Calculated properties

## willemite-II Si3N4 [I-43d], +1.6% uniaxial strain along [001]
PET-MAD-S 1.6+D3(BJ) (machine-learned potential) results
volume: 9.5 Å³/atom
lab value: unstrained Si3N4 (P63/m): volume = 10.40 Å³/atom (295 K, diffraction)

## TiSiO4 [No. 164]
r2SCAN meta-GGA results
volume: 20.1 Å³/atom

## Rh [Fm-3m]
DFT (PBE) results
density of states within about 0.2 eV of the Fermi level: 1.264 states/eV per atom
mean Fermi velocity: 6.238 10⁵ m/s
shear modulus (Hill average): 155.9 GPa
Young's modulus (Hill average): 389.6 GPa
elastic constant C11: 416.6 GPa
elastic constant C12: 180.6 GPa
lab value: shear modulus = 147 GPa (fcc), Young's modulus = 378.54 GPa, C11 = 412.6 GPa (single crystal, 300 K), C12 = 194 GPa (fcc, 300 K)

## Ge3Si3N8 [No. 9]
DFT-LDA results
electron effective mass: 0.44 m_e

## PbFCl-type CaHBr, biaxial ε∥ = +1%, (001) plane
revPBE+D3(BJ) results
remark: doubtful: it relaxed to a cell whose proportions differ from the given one's by over 8%
lowest optical phonon at the zone centre (negative if imaginary): 104.9 cm⁻¹

## CrCl3, sheet, on the lattice of CrBr3
SCAN results
electron affinity: 5.03 eV

## SnTe [No. 59], in the GeTe lattice
DFT (PBE) results
mean distance to the nearest neighbour: 3.023 Å
mean distance from the Sn site to its 6 nearest neighbours: 3.026 Å

## C54-TiSi2, biaxial ε∥ = -1.2%, (001) plane
DFT (PBE) results
longest distance from Ti to its first shell of neighbours: 2.755 Å
strain normal to the (001) plane: 0.337 %